BaTeSe2 (C2/c), (001) surface, 10.8 Å film by HSE12 (remark: doubtful: it includes the strain energy of another functional's geometry) → surface energy γ 0.1 J/m²
Sc2In3AlN6 (No. 157) by MACE-MPA-0 (machine-learned potential) → formation energy from the elements -0.8 eV per atom
Pb4Sn4Se2TeS5 (Immm) by DFT-PBEsol → V/N 26 Å³/atom
Ba2AuSb (No. 123), Sr-for-Ba substitution, doped with 12.5% strontium by DFT-HSE06 → density of states N(E) averaged over approximately EF ± 0.4 eV 0.293 states/eV per atom
Cr3W3B8 (No. 2) by DFT-r2SCAN → net magnetic moment μ 0.4 μB per atom
CsCuSe (No. 63) by DFT-PBEsol (remark: doubtful) → hole effective mass (harmonic mean over directions) 0.493 m_0
Cs2MgSnTe4 (I-42m), (100) surface, 9.0 Å film by PBEsol+D3(BJ) (remark: doubtful: it includes the strain energy of another functional's geometry) → surface energy γ 0.4 J/m²
Ti2In5 (No. 127), Ta-for-Ti substitution, sublattice concentration 1/8 by r²SCAN+rVV10 → density of states N(E) averaged over approximately EF ± 0.4 eV 0.568 states/eV per atom
Th2N2S (No. 164), (11-20) slab, 15.9 Å thin film by DFT-r2SCAN → surface energy γ 1.3 J/m²
K2PdO2 (No. 36), neutral Li interstitial defect, simulation box of 30 atoms by DD-r²SCANH (remark: doubtful) → theoretical largest Eg near the Fermi energy 2.766 eV
YSc2Zn (P4/mmm), neutral Zn vacancy, 32-atom cell by DFT (LDA) → density of states N(E) averaged over approximately EF ± 0.4 eV 1.414 states/eV per atom
Nb5W4Al (No. 123), (1 0 1) slab, 9.5 Å thin film by PET-MAD-S 1.6 (machine-learned potential) → surface energy γ 3.0 J/m²
AgInSeTe (No. 160), I-for-Te substitution, sublattice concentration 1/7 by DFT-PBEsol → cell length a 4.428 angstrom, unit-cell parameter c 21.56 angstrom, ⟨d⟩ from the doped site to its 4 NNs 3.146 angstrom, relative variation of the volume per atom 0.243 %
chalcopyrite copper aluminum ditelluride, Ag-for-Cu substitution, sublattice concentration 1/8 by DFT (LDA) (remark: doubtful: it includes the strain energy of another functional's geometry) → energy of substitution 0.0 eV
Sn2HgBi2 (No. 127), (1 0 0) slab, 12.9 Å thin film by vdW-DF-cx → density of states N(E) averaged over approximately EF ± 0.2 eV 0.373 states/eV per atom
Cu4Ga3FeS8 (No. 5) by DFT-r2SCAN → ρ_calc 4.343 g/cm3, mean nearest-neighbour (NN) spacing 2.283 angstrom, cell length a 7.507 angstrom, length of lattice vector b 10.52 angstrom, unit-cell parameter c 7.508 angstrom, interaxial angle β in the conventional cell 90.06 degrees
Ba2AgSbO6 (I4/m) by LAK → V/N 15 Å³/atom
Th2S3-type titanium(III) oxide (No. 62), Pb-for-Ti substitution (site 2 of 2), sublattice concentration 1/16 by DFT-HSE06 → theoretical largest Eg near the Fermi energy 0.706 eV, theoretical E_gap (HOMO-LUMO) 0.706 eV, cell spin magnetic moment 0.000 μ_B, highest spin moment of any atom 0.657 μ_B; vs observed: undoped Ti2O3 (corundum, R-3c): band gap 0.1 eV (approximate, low-temperature insulating phase)
Heusler VCo2Ga by PBEsol+DMFT → largest local d moment surviving at long times in the paramagnet 0.557 μ_B, largest equal-time local magnetic moment of any d shell 1.820 μ_B, quasiparticle mass enhancement 1.956
AuAg3 (No. 63) by SevenNet-l3i5 (machine-learned potential) → formation energy from the elements 0.0 eV per atom
chalcopyrite magnesium silicon phosphide by B3LYP → V/N 21 Å³/atom; vs observed: volume 20.65 Å³/atom (diffraction)
Nb2WCrC2 (P4mm), (110) surface, 4.4 Å film by DFT-PBEsol (remark: doubtful) → density of states N(E) averaged over approximately EF ± 0.2 eV 0.682 states/eV per atom
Hf2TiGeO8 (No. 10), Nb-for-Hf substitution, sublattice concentration 1/4 by r²SCAN+D3(BJ) (remark: doubtful) → cell spin magnetic moment 0.938 μ_B
Cd6ZnHgS6Te2 (No. 1) by DFT-HSE06 → theoretical Eg 1.1 eV
GdAl2Si2 (No. 164), (11-20) slab, 6.3 Å thin film by r²SCAN+SOC → net magnetic moment μ 1.4 μB per atom
Ag7Al3 (No. 2), Zn-for-Al substitution (next to 12 Ag), sublattice concentration 1/9 by DFT-r2SCAN (remark: doubtful) → energy of substitution 0.0 eV
KNaLaNbO5 (No. 129), (1 0 0) slab, 5.8 Å thin film by DFT-r2SCAN → electron affinity (EA) 1.8 eV
Y3MnAl3Si2 (No. 189) by DFT-PBEsol (remark: not the ground state) → frequency of the lowest Γ-point optical mode (negative values denote imaginary frequencies) 130.7 cm^-1
Mg2Ir2Si (No. 127), (1 0 0) slab, 9.1 Å thin film by TM (remark: doubtful: it includes the strain energy of another functional's geometry) → surface energy γ 2.2 J/m²
Ca3Bi2Sb (No. 193), Ti-for-Ca substitution, doped with 16.7% titanium by LDA+SOC (remark: doubtful: the moment doesn't fit the electron count, so bands are partly filled on this k-mesh) → cell spin magnetic moment 0.515 μ_B, highest spin moment of any atom 0.395 μ_B, maximum absolute m_orb over all atomic sites 0.013 μ_B
Ta3W5C3N5 (Pm), neutral N vacancy (site 4 of 5), 32-atom cell by DFT-r2SCAN → density of states N(E) averaged over approximately EF ± 0.4 eV 0.379 states/eV per atom
HfZr2Ag, (110) surface slab, about 9 Å thick, with niobium in place of the outermost zirconium by PBEsol+DMFT → largest local d moment surviving at long times in the paramagnet 0.653 μ_B, largest equal-time local magnetic moment of any d shell 1.954 μ_B, quasiparticle mass enhancement 1.271